SrScAgTe3 (Cmcm) | AM05 | volume 28 Å³/atom
L12 PtNi3 (Pm-3m) | DFT-PBEsol | volume 12 Å³/atom
CaMgAuAl (C2/m) | DFT-r2SCAN | volume 22 Å³/atom
Al2W5 (R-3m) | HSEsol | volume 15 Å³/atom
Mn2Zn5 (C2/c) | DFT-PBEsol (remark: not the ground state) | volume 13 Å³/atom
Ru7Co (P-6m2) | MACE-MPA-0 (machine-learned potential) | volume 14 Å³/atom
ordered Hf2.5Zr0.5Co2 (P4/mmm) | DFT-r2SCAN | volume 17 Å³/atom
Y2Mn3NiSi4 (P-4m2) | DFT-PBEsol | volume 15 Å³/atom
TiV3N4 (Pm-3m) | DFT-PBEsol | volume 9 Å³/atom
Fe2Pd4Ni5 (C2/m) | DFT-PBEsol | volume 12 Å³/atom
SrNiF6 (R-3m) | r2SCAN+rVV10 | volume 12 Å³/atom [experiment: volume = 12.02 Å³/atom (diffraction)]
BaAg2Te2 (Pnma) | DFT-PBEsol | volume 29 Å³/atom